Calculations on TiTa2Nb3N6 [P3m1] (+1.6% biaxial strain in the (0001) plane, other dimensions held) with r2SCAN yield a nearest-neighbor distance averaged over all atoms of 2.231 Å, a min. Ta–1NN distance of 2.215 Å and a maximum first-shell bond length around tantalum of 2.250 Å.
Calculations on h-MgO with MACE-MPA-0 (machine-learned potential) yield an energy relative to the rock-salt phase of 42.71 meV per atom.
With r2SCAN, we obtain for TiCoIr [Imma] a D(E) averaged from about 0.2 eV below to about 0.2 eV above EF of 1.268 states/eV per atom.
With r2SCAN, we obtain for CsGeCl3 [Pm-3m] (cell parameters taken from CsGeBr3) (remark: without LO-TO splitting) a highest-frequency Γ mode without LO–TO splitting of 108 cm⁻¹. In the lab, unstrained CsGeCl3 (R3m) shows a highest zone-centre phonon of 237 cm⁻¹ (powder, unpolarised Raman).
Calculations on HfSi7C4Ge4 [P3m1] with PBE yield a D(E) averaged from about 0.4 eV below to about 0.4 eV above EF of 0.286 states/eV per atom.
Calculations on K2AgBi intermetallic [Cmcm] (+1.5% [100] uniaxial strain) with PBEsol yield a calculated lowest direct bandgap of 0.894 eV.
Calculations on Sr3Os2MnO9 [Cmcm] with PBE+U yield a ΔEf of -2.33 eV atom⁻¹.
With PBEsol, we obtain for HfTi2N3 [P-3m1] (-1.6% biaxial strain in the (11-20) plane) (remark: doubtful: the k-mesh, or the interpolation on it, may be too coarse) a D(E) averaged from about 0.2 eV below to about 0.2 eV above EF of 0.343 states/eV per atom.
Calculations on an ultrathin sheet of NaGaI4 (sodium gallium iodide) with PBEsol yield a calculated lowest direct bandgap of 1.097 eV.
Calculations on PbCsClBr2 [P4/mmm] with LDA yield a calculated bandgap of 1.65 eV. Experimentally, PbCsClBr2 (alloy, Pnma) has a band gap of 2.59 eV.
Calculations on RbAu3Se2 (rubidium gold selenide) [P-3m1] (+0.75% [0001] uniaxial strain) with PBE (remark: without LO-TO splitting) yield a highest-frequency Γ mode without LO–TO splitting of 234 cm⁻¹.
Calculations on GeSiO4 [P2_1] with TPSS yield an average electron effective mass of 0.61 mₑ.
With PBE, we obtain for wurtzite MgTe [P6_3mc] (-0.5% isotropic strain within the (0001) plane) a cell volume per atom of 34.3 Å³ per atom. Experimentally, unstrained MgTe (P63mc) has a volume of 32.42 Å³/atom (diffraction).
With HSEsol, we obtain for cubic ZrPbO3 [Pm-3m] a calculated lowest direct bandgap of 3.383 eV.
With PBE+U, we obtain for SrCaNi4O8 (strontium calcium nickel oxide) [Pmmn] a unit cell dimension a of 5.903 Å, a b of 11.28 Å and a unit-cell edge length c of 5.076 Å.
With PBEsol, we obtain for an ultrathin sheet of GeBi2Te4 (remark: doubtful) a conduction band minimum below the vacuum level of 4.83 eV.
With PBEsol, we obtain for In4Al2B2Sb3As5 [P1] a ΔEf of 0.07 eV atom⁻¹.
Calculations on ZnIn2S4 [I-4] with PBEsol yield a min. optical phonon freq. at Γ (imag. as negative) of 80.79 cm⁻¹, a mean electronic dielectric constant ε∞ of 6.453 and a zero-frequency electronic refractive index (directional average) of 2.540. Experiment gives ZnIn2S4 (R3m) a refractive index of 2.5 (single crystal, at 480 nm, interference fringes at 10 micrometre wavelength). Experiment gives ZnIn2S4 (layered) an electronic permittivity of 6 (in the basal plane, 300 K, infrared).
Calculations on PbSnSSe [Amm2] (+1.6% uniaxial strain along [100], other dimensions held) with rev-vdW-DF2 yield a harmonic average of the effective mass of holes over crystal directions of 0.156 mₑ, an energy relative to the unstrained structure of 1.529 meV per atom and a uniaxial stress (tension positive) of 1.211 GPa.
Calculations on Sc2ZnPb intermetallic [P4/mmm] (+3% [100] uniaxial strain) with PET-OMat-S (machine-learned potential) (remark: without LO-TO splitting) yield a highest-frequency Γ mode without LO–TO splitting of 215 cm⁻¹.
Calculations on Bi6Te5Se [P3m1] (-2% uniaxial strain along [1-100]) with HSE06@PBE (remark: doubtful: the k-points may have missed a band edge, or a crossing of bands) yield a calculated lowest direct bandgap of 0.307 eV.
Calculations on skutterudite IrSb3 (-1.6% [111] uniaxial strain) with SevenNet-0 (machine-learned potential) yield a min. optical phonon freq. at Γ (imag. as negative) of 51.05 cm⁻¹.
With GFN1-xTB (tight binding), we obtain for Ga3AlAs4 [Cm] (Cm order with 46% unlike pairs) a cell volume per atom of 23.4 Å³ per atom.
Calculations on LaY3O6 (lanthanum yttrium oxide) [R3] (R3 configuration, 50% heteroatomic pairs) with MACE-MPA-0 (machine-learned potential) yield a cell volume per atom of 15.6 Å³ per atom.